Calculated properties

Tl2P2S6 [Immm, orthorhombic] by r2SCAN+rVV10 → heat of formation -0.42 eV per atom
Mg2CdTe3 [Cc, monoclinic] by HSE06 → heat of formation -0.89 eV per atom
Bi2S3 [Pnma, orthorhombic] by HSE06+D3 → heat of formation -0.43 eV per atom [measured: formation enthalpy -143.1 kJ/mol, or -0.2966 eV/atom (298 K, tabulated standard enthalpy of formation)]
Ti2SbP [P63/mmc] by r2SCAN → heat of formation -1.01 eV per atom
YPdZn [P-62m, hexagonal] by r2SCAN → heat of formation -0.76 eV per atom
La6IrO12 [R-3] by r2SCAN → heat of formation -3.15 eV per atom
MgZn2BeO4 [I-42m, tetragonal] by r2SCAN → heat of formation -2.23 eV per atom
Cs2AgTaS4 [Fddd, orthorhombic] by r2SCAN+rVV10 → heat of formation -1.25 eV per atom
Cu2SnTeSe2 [Cmc21] by HSE06+D3 → heat of formation -0.27 eV per atom
CoHf6N4 [Cmcm, orthorhombic] by r2SCAN → heat of formation -1.50 eV per atom
YFe6Ga6 [Immm] by r2SCAN → heat of formation -0.28 eV per atom
Sc2GeS4 [Pnma, orthorhombic] by HSE06 → heat of formation -1.54 eV per atom
CaNiSi2 [Cmcm, orthorhombic] by r2SCAN → heat of formation -0.61 eV per atom
Bi6TeO12 [R-3] by HSE06+D3 → heat of formation -1.18 eV per atom
Sn2Te3 [R-3m, rhombohedral] by r2SCAN → heat of formation -0.22 eV per atom
RaSrCu2O4 [P4/mmm, tetragonal] by r2SCAN+U → heat of formation -1.84 eV per atom